First-principles data

compound & symmetry & system & theory & remark & result & measured \\
\hline
ordered GaTe₀.₅Se₀.₅ & P6₃mc & (0001) plane strained biaxially by -1.6% & HSE06@PBE & - & calculated energy gap 1.30 eV & GaTe0.5Se0.5 (alloy, monoclinic, C2/m): band gap 1.8 eV (nanostructure, photoluminescence) \\
BaRhPO₆ & P-31c & - & HSE06 & - & calculated energy gap 0.00 eV & - \\
IrSb₂ & Fm-3m & - & PET-MAD-S 1.6 (machine-learned potential) & - & K_0 117 GPa & - \\
RhLi7 & Fm-3m & - & PBEsol & doubtful & mean distance to the closest neighbouring atom 2.779 Å; lattice parameter a 7.859 Å; average Li-site bond length (12 nearest neighbors) 2.779 Å & - \\
high quartz (SiO₂) & - & +2.4% uniaxial strain parallel to [0001] & Vashishta (force field) & - & volume 13.4 Å3/atom & unstrained SiO2 (P6222): volume 13.23 Å³/atom (diffraction) \\
CoNi₅ & P-62m & (0001) plane strained biaxially by +2% & PBEsol & - & lattice parameter a 4.329 Å; unit-cell edge length c 3.944 Å; D_calc 9.143 g/cm^3; mean distance to the closest neighbouring atom 2.442 Å; distance from nickel to the closest atom in its first coordination shell 2.441 Å; longest Ni–neighbour distance in the first coordination sphere 2.503 Å & - \\
β-MoGe2 & I4/mmm & - & WC & - & volume 14.9 Å3/atom & MoGe2 (Pnma): volume 15.65 Å³/atom (diffraction) \\
NbNi₃Ge₂ & P6₃/mmc & - & PBEsol & - & reflectance at 589 nm 50.48 %; refractive index at a wavelength of 589 nm 3.544; k at 589 nm 2.825; refractive index at a wavelength of 193 nm 1.893; k at 193 nm 2.498 & - \\
KReF6 & R-3m & - & PBEsol & - & D_calc 4.569 g/cm^3; mean distance to the closest neighbouring atom 2.010 Å; lattice parameter a 7.567 Å; unit-cell edge length c 7.460 Å; average K-site bond length (12 nearest neighbors) 2.937 Å & - \\
Ca₃ZrTi₂O₉ & P-3m1 & - & PBEsol & - & m_e* 0.60 m0 & - \\
Nb3InN & Cmcm & - & r2SCAN & - & DOS within ~0.2 eV of E_F 0.656 states/eV per atom; Hill-averaged shear modulus G_H 48.81 GPa; E_VRH 133.8 GPa; ν (Hill average) 0.371; polycrystalline longitudinal sound velocity 5.308 km/s; aggregate shear-wave velocity V_S 2.404 km/s & - \\
Fe₂PdB₂ & P4/mbm & - & SevenNet-0 (machine-learned potential) & doubtful: it relaxed to a cell whose proportions differ from the given one's by over 8%; without LO-TO splitting & top zone-centre optical mode 686 cm-1 & - \\
CCl3F3Si & C2/m & +1.6% uniaxial strain along [100] & rVV10 & - & energy relative to the unstrained structure 0.251 meV per atom; σ (uniaxial, tension positive) 0.242 GPa & - \\
PbSnCdSe₃ & P2₁/m & - & SOGGA & - & m_e* 0.21 m0 & - \\
SnZrO3 & P4mm & +1% uniaxial strain along [110] & MACE-MPA-0+D3(BJ) (machine-learned potential) & - & volume 15.0 Å3/atom & - \\
hexagonal Sb₂Te & - & +1.5% uniaxial strain parallel to [11-20] & LDA & - & DOS within ~0.2 eV of E_F 0.065 states/eV per atom & - \\
Ti₃Ni₂Ga₃ & P-62m & - & MACE-MPA-0 (machine-learned potential) & - & formation energy per atom -0.49 eV per atom & - \\
GaAl₆BN₈ & P3m1 & - & LDA & doubtful: it includes the strain energy of another functional's geometry & formation energy per atom -1.50 eV per atom & - \\
EuHg & Pm-3m & started as CsCl type & HSE06 & - & calculated energy gap 0.00 eV & - \\
Ag₂FeCuAs₂O₈ & P-4 & - & HSE06 & doubtful: it relaxed to a cell whose proportions differ from the given one's by over 8% & volume 15.0 Å3/atom & - \\
AlSH & P1 & - & r²SCAN+D3(BJ) & - & formation energy per atom -0.70 eV per atom & - \\
LaNiAl & C2/m & +1.12% shear deformation between [010] and [100] & r2SCAN & - & DOS within ~0.2 eV of E_F 0.455 states/eV per atom; energy relative to the unstrained structure 0.439 meV per atom; τ 0.601 GPa & - \\
K₃CrO₄ & I-42m & - & MGGAC & - & net magnetic moment μ 0.12 μB/atom & - \\
TaMoSi & Pnma & - & r2SCAN & - & volume 15.4 Å3/atom & - \\
TiIrGe & P-6m2 & - & MACE-MPA-0 (machine-learned potential) & - & formation energy per atom -0.71 eV per atom & - \\
InGaZnO₄ & R3m & - & GAM & - & volume 12.4 Å3/atom & - \\
ZnAg2SiTe3S & P1 & - & PET-OMat-S (machine-learned potential) & - & Hill-averaged shear modulus G_H 16.77 GPa; E_VRH 44.58 GPa; ν (Hill average) 0.329; polycrystalline longitudinal sound velocity 3.507 km/s; aggregate shear-wave velocity V_S 1.771 km/s; elastic-constant Debye temperature T_D 194.4 K & - \\
TiSnSSe3 & Cm & +2% biaxial strain in the (100) plane & r2SCAN & - & DOS within ~0.2 eV of E_F 0.231 states/eV per atom & - \\
C₁₈H₁₄O₂Se₂ & P-1 & (010) plane strained biaxially by -0.75% & rVV10 & - & volume 10.5 Å3/atom & - \\
Ti₄Nb₄Ta₄CoCu₃ & P-43m & - & HSE06 & doubtful: the cells may be in different spin or electronic states, so their differences needn't come from the stated change & volume 16.2 Å3/atom & - \\
Au5Zn3 & P4/mmm & +1.5% biaxial strain in the (001) plane & PET-MAD-S 1.6 (machine-learned potential) & - & energy relative to the unstrained structure 1.221 meV per atom; mean in-plane stress σ_∥ (positive = tensile) 0.844 GPa & - \\
Co2Cu2NiAg & Amm2 & - & PBEsol & - & lattice parameter a 3.800 Å; b 3.532 Å; unit-cell edge length c 10.59 Å; D_calc 9.618 g/cm^3; mean distance to the closest neighbouring atom 2.436 Å & - \\